[Boltzmann equation in the hybrid HSE06] rhombohedral Y2SiTe [R-3m], temperature: 300 (remark: without scattering by electrons; metallic, and in good metals electrons carry most of the heat; the lattice part leaves out scattering by electrons, so may be too high): mean lattice thermal conductivity at 300 K by the Boltzmann equation in HSE06 = 12.49 W/(m K), lattice thermal conductivity in its worst direction at 300 K by the Boltzmann equation in HSE06 = 12.24 W/(m K), ratio of the best direction's lattice thermal conductivity to the worst's at 300 K by the Boltzmann equation in HSE06 = 1.06
[r2SCAN] monoclinic BeLi2SiS4 [Pc]: magnetic moment = 0.00 μB per atom
[HSE06] monoclinic VLaO4: calculated least direct gap = 5.25 eV, calculated band gap with spin-orbit coupling = 5.15 eV; vs experiment: band gap 3.5 eV (monoclinic monazite, powder)
[r2SCAN] monoclinic Al2Zn2S5 [C2], (001) face: surface energy = 0.52 J/m²
[isotropic Eliashberg theory in r2SCAN] orthorhombic Mo5Ta6Hf [Immm]: superconducting temperature by isotropic Eliashberg theory in r2SCAN = 0.9 K
[HSE06] orthorhombic GaKTe [Imma]: formation energy = -0.67 eV per atom
[r2SCAN, for the best-conducting or the mean polarisation] HgCd3 [P63/mmc]: energy of the lowest plasmon for the best-conducting or the mean polarisation = 7.65 eV
[r2SCAN] monoclinic Cs2Sb4O11 [C2/m], (20-1) face: ionization energy = 6.03 eV
[r2SCAN] trigonal In3Pd2 [P-3m1], (01-11) face: surface energy = 0.91 J/m²
[r2SCAN+U] monoclinic Mo2Ca3O7 [Cc]: density = 4.62 g/cm³, energy above competing phases = 10 meV/atom
[r2SCAN] rhombohedral Sn2O3 [R-3]: shear modulus = 19 GPa, Young's modulus = 47 GPa
[r2SCAN] orthorhombic AlIn2N3 [Cmc21]: lattice thermal conductivity along a at 300 K by the Boltzmann equation in r2SCAN = 44.94 W/(m K), lattice thermal conductivity along b at 300 K by the Boltzmann equation in r2SCAN = 50.91 W/(m K), lattice thermal conductivity along c at 300 K by the Boltzmann equation in r2SCAN = 52.73 W/(m K), free path beyond which half of the heat is carried at 300 K by the Boltzmann equation in r2SCAN = 413.4 nm, mean lattice thermal conductivity with one isotope of each element at 300 K by the Boltzmann equation in r2SCAN = 49.80 W/(m K), share of the heat-carrying phonons' scattering that is by four-phonon collisions at 300 K by the Boltzmann equation in r2SCAN = 4.2 %